Simulation summary

Q: What does DFT-r2SCAN give for LaRuGe3 (space group I4mm)?
A: The shear modulus G is 53 GPa and the tensile modulus is 135 GPa.

Q: What does r2SCAN+rVV10 give for Co2 Ge2 Y1 (space group I4/mmm, #139)?
A: The shear modulus G is 76 GPa and the tensile modulus is 191 GPa.

Q: What does DFT-r2SCAN give for orthoenstatite-type magnesium metagermanate?
A: The shear modulus G is 66 GPa and the tensile modulus is 166 GPa.

Task: estimate the DFT-r2SCAN result for Ca1 In2 N2 (space group R-3m, #166).
Answer: shear modulus G 67 GPa and tensile modulus 167 GPa

Task: estimate the DFT-r2SCAN result for KBBF (space group R-3c, #167).
Answer: shear modulus G 41 GPa and tensile modulus 98 GPa

Task: estimate the r2SCAN+U result for zinc hexafluorostannate (space group R-3, #148).
Answer: shear modulus G 28 GPa and tensile modulus 61 GPa

Task: estimate the r2SCAN+U result for Cr1 Mg30 O32 V1 (space group P4/mmm, #123).
Answer: shear modulus G 118 GPa and tensile modulus 285 GPa

Q: What does DFT-r2SCAN give for Cu2 Y1 (space group Imma, #74)?
A: The shear modulus G is 18 GPa and the tensile modulus is 51 GPa.

Task: estimate the DFT-r2SCAN result for Ga2 Ge1 N4 Zn1 (space group Pmn2$_1$, #31).
Answer: shear modulus G 109 GPa and tensile modulus 275 GPa

Q: What does DFT-r2SCAN give for Ge10 Lu11 (space group I4/mmm, #139)?
A: The shear modulus G is 55 GPa and the tensile modulus is 136 GPa.

Q: What does r2SCAN+U give for Cl14 Mn3 Rb6 (space group P3, #143)?
A: The shear modulus G is 4 GPa and the tensile modulus is 10 GPa.

Task: estimate the r2SCAN+rVV10 result for rhombohedral germanium telluride.
Answer: shear modulus G 29 GPa and tensile modulus 68 GPa
In the lab, it shows a shear modulus of 23.4 GPa (ultrasonic pulse-echo time of flight) and a Young's modulus of 58.5 GPa (rhombohedral, ceramic, 300 K, derived from ultrasonic sound velocities).

Q: What does DFT-r2SCAN give for La2Hg3Sn3 (space group Pmmm)?
A: The shear modulus G is 23 GPa and the tensile modulus is 61 GPa.

Task: estimate the r2SCAN+rVV10 result for Ga1 Pt1 Sc1 (space group Pnma, #62).
Answer: shear modulus G 41 GPa and tensile modulus 113 GPa

Task: estimate the DFT-r2SCAN result for wolframite-type scandium tantalate (space group P2/c, #13).
Answer: shear modulus G 79 GPa and tensile modulus 209 GPa

Task: estimate the DFT-r2SCAN result for B3 Zr2 (space group Cmcm, #63).
Answer: shear modulus G 186 GPa and tensile modulus 431 GPa

Q: What does DFT-r2SCAN give for B6 Ta5 (space group Cmmm, #65)?
A: The shear modulus G is 228 GPa and the tensile modulus is 549 GPa.

Q: What does DFT-r2SCAN give for Li1 Mo1 S2 (space group P-1, #2)?
A: The shear modulus G is 57 GPa and the tensile modulus is 139 GPa.

Task: estimate the DFT-r2SCAN result for D8₈ Mn$_5$Si$_3$.
Answer: shear modulus G 88 GPa and tensile modulus 220 GPa

Task: estimate the DFT-r2SCAN result for Hf3 O1 (space group R-3c, #167).
Answer: shear modulus G 85 GPa and tensile modulus 217 GPa

Task: estimate the r2SCAN+rVV10 result for bixbyite In2O3 (space group Ia-3).
Answer: shear modulus G 64 GPa and tensile modulus 172 GPa
Measurements on In2O3 (phase not stated) find a Young's modulus of 160.03 GPa (film, 298 K, crystallised by plasma bombardment at -800 V bias, on glass, 30 nm indentation depth, nanoindentation).

Task: estimate the DFT-r2SCAN result for Au3 Ga2 Rb1 (space group Pnma, #62).
Answer: shear modulus G 22 GPa and tensile modulus 59 GPa

Q: What does DFT-r2SCAN give for Bi5 Na1 O18 Ta4 (space group Cm, #8)?
A: The shear modulus G is 62 GPa and the tensile modulus is 146 GPa.

Q: What does r2SCAN+rVV10 give for potassium lanthanum sulfide (space group R-3m, #166)?
A: The shear modulus G is 26 GPa and the tensile modulus is 64 GPa.

Task: estimate the r2SCAN+rVV10 result for Hg2 Mg1 Te3 (space group Imm2, #44).
Answer: shear modulus G 13 GPa and tensile modulus 35 GPa

Q: What does DFT-r2SCAN give for Al1 Ge3 Ni4 (space group Cm, #8)?
A: The shear modulus G is 72 GPa and the tensile modulus is 187 GPa.

Task: estimate the DFT-r2SCAN result for Al1 Bi1 O6 Te1 (space group P-31c, #163).
Answer: shear modulus G 78 GPa and tensile modulus 200 GPa

Q: What does r2SCAN+D4 give for As1 Sb3 Te6 (space group Cm, #8)?
A: The shear modulus G is 18 GPa and the tensile modulus is 45 GPa.

Task: estimate the DFT-r2SCAN result for CoPd5 (space group Cmmm).
Answer: shear modulus G 65 GPa and tensile modulus 174 GPa

Task: estimate the DFT-r2SCAN result for Fe3 Ni12 Zn1 (space group Im-3m, #229).
Answer: shear modulus G 103 GPa and tensile modulus 264 GPa

Task: estimate the DFT-r2SCAN result for C2 Pb1 Ti3 (space group P6$_3$/mmc, #194).
Answer: shear modulus G 105 GPa and tensile modulus 258 GPa

Task: estimate the r2SCAN+rVV10 result for chromium antimony trisulfide (space group Pnma, #62).
Answer: shear modulus G 33 GPa and tensile modulus 80 GPa